First-principles data

HSE06+D3 predicts that alpha-CO (P213) (at 1 GPa) has a calculated energy band gap of 7.72 eV.

MN12-SX predicts that tetragonal SiS2 (I-42d) (+1% uniaxial strain along [100], other dimensions held) has a calculated energy band gap of 4.19 eV.

GW (G₀W₀@HSE06) gives YZnAsO (No. 129) a calculated energy band gap of 1.99 eV. In experiments on it, the band gap is 1.9 eV (optical).

DD-r²SCANH predicts that the magnesium gallium telluride MgGa2Te4 (No. 111) has a calculated energy band gap of 1.68 eV.

TPSS predicts that the niobium silicide NbSi (No. 62) has a calculated energy band gap of 0.00 eV.

DD-RSH-CAM gives the lithium oxide LiO (No. 136) (uniaxially strained by -1.6% along [100]) a calculated energy band gap of 9.03 eV. Measurements on unstrained LiO (P63/mmc) find an optical gap of 3.0 eV (powder, 295 K, UV/Vis diffuse reflectance).

BEEF-vdW predicts that the titanium zirconium tin carbide TiZrSnC (No. 187) has a calculated energy band gap of 0.00 eV.

r²SCAN+SOC predicts that ZnHg5Se4Te2 (No. 156) (remark: doubtful: so small a gap may close between the k-points) has a calculated energy band gap of 0.07 eV.

TASK predicts that the lithium vanadium oxide LiVO2 (No. 194) has a calculated energy band gap of 1.08 eV.

DD-RSH-CAM predicts that HgMg5S3Se3 (No. 156) has a calculated energy band gap of 3.02 eV.

PBEsol predicts that Zn2BC2 (I4/mmm) has a calculated energy band gap of 0.00 eV.

HSE06+D3 gives ordered InI0.5Cl0.5Br2 (No. 1) a calculated energy band gap of 3.45 eV.

HSE06 gives HgBe2S2Se (No. 160) a calculated energy band gap of 1.23 eV.

r²SCAN+rVV10 gives LaScCN2O2 (P3m1) (on the lattice of LaYCN2O2) a calculated energy band gap of 3.32 eV.

PBEsol predicts that Ba2Ca2O2SeTe (No. 156) has a calculated energy band gap of 2.04 eV.

HSE06 gives Ta2RuRh (Fm-3m) a calculated energy band gap of 0.00 eV.

HSE06 gives Fe2Cu3 intermetallic (No. 139) a calculated energy band gap of 0.00 eV.

HSE06 predicts that ScCoPdIn intermetallic (No. 216) has a calculated energy band gap of 0.00 eV.

PBEsol predicts that ordered YSb0.2P0.8 (No. 71) has a calculated energy band gap of 0.00 eV.

rVV10 predicts that the manganese telluride MnTe2 (No. 194) (remark: not the ground state) has a calculated energy band gap of 0.00 eV.

HSE06 gives ordered Mg0.5Cd0.25Zn0.25Se (No. 8) (under biaxial strain of -1.6% in the (001) plane) a calculated energy band gap of 2.59 eV.

WC predicts that W5NbAl2 intermetallic (No. 115) has a calculated energy band gap of 0.00 eV.

evGW0@r²SCAN predicts that ordered Sr0.5Ca0.5PbTe0.5SeS0.5 (No. 6) has a calculated energy band gap of 2.36 eV.

HLE17 gives the magnesium niobium oxide MgNb2O6 (No. 12) a calculated energy band gap of 3.99 eV. As measured, MgNb2O6 (Pbcn) has an optical gap of 4.2 eV (single crystal, 15 K, optical absorption edge).